As measured, KF (Fm-3m) has a band gap of 11.0 eV (rock-salt, approximate). Calculations on KF (space group Fm-3m) with HSE yield a calculated E_g of 8.40 eV.
As measured, Ga2AlN3 (alloy, P63mc) has a band gap of 4.09 eV (film, photoluminescence peak). With HSE, we obtain for Ga2AlN3 (space group #36) a calculated E_g of 4.05 eV.
Calculations on SrVTeO6 (space group #163) with HSE yield a calculated E_g of 3.05 eV.
With DD-r²SCANH with spin-orbit coupling, we obtain for Ga2TeS2 (space group #9) a calculated E_g of 1.59 eV.
Calculations on Tm2TiO5 (space group #62) with HSE (remark: 4f levels left out) yield a calculated E_g of 5.20 eV.
With r²SCAN, we obtain for Ca7ZnZr12O32 (space group #8) a calculated E_g of 4.12 eV.
Calculations on Mg4Rh3Zn (space group #139) with r²SCAN yield a calculated E_g of 0.00 eV.
Calculations on Ba3AlAs3 (space group #64) with G0W0 with spin-orbit coupling yield a calculated E_g of 1.49 eV.
Calculations on SnSb2Te4 (space group #166) with vdW-DF-cx yield a calculated E_g of 0.00 eV.
With DD-RSH-CAM with spin-orbit coupling, we obtain for Zn26SnO27 (space group #216) a calculated E_g of 1.50 eV.
With HSE, we obtain for K2Zn3O4 (space group C2/c) a calculated E_g of 3.12 eV.
Calculations on AgAsS (space group #62) with HSE yield a calculated E_g of 0.61 eV.
With r²SCAN, we obtain for Ba3Sn2P4 (space group #14) a calculated E_g of 1.02 eV.
With r²SCAN+rVV10, we obtain for CaHf3N4 (space group I4/mmm) a calculated E_g of 0.00 eV.
With HSE, we obtain for Cd3TeS2 (space group #43) a calculated E_g of 1.67 eV.
Calculations on Pr15SbI16O80 (space group #5) with HSE (remark: 4f levels left out) yield a calculated E_g of 2.72 eV.
Calculations on Pb2AuI7 (space group #2) with r²SCAN+rVV10 yield a calculated E_g of 0.98 eV.
Calculations on Ag7Cd4SnGe4S16 (space group #1) with r²SCANh yield a calculated E_g of 0.94 eV.
Calculations on K4Hf5O12 (space group #164) with DD-RSH-CAM with spin-orbit coupling yield a calculated E_g of 6.08 eV.
With HSE, we obtain for Pr2Ti3O8Cl2 (space group #60) (remark: 4f levels left out) a calculated E_g of 4.71 eV.
Measurements on YSi2 (phase not stated) find a band gap of 0 eV (metallic, no gap). Calculations on YSi2 (space group #63) with r²SCAN yield a calculated E_g of 0.00 eV.
Calculations on Cu2CdSnTe3Se (space group #8) with r²SCAN+rVV10 yield a calculated E_g of 0.11 eV.
With HSE, we obtain for CaPb3Te4 (space group Pm-3m) a calculated E_g of 1.25 eV.
Calculations on CuCd2GaS4 (space group #31) with DD-r²SCANH with spin-orbit coupling yield a calculated E_g of 2.17 eV.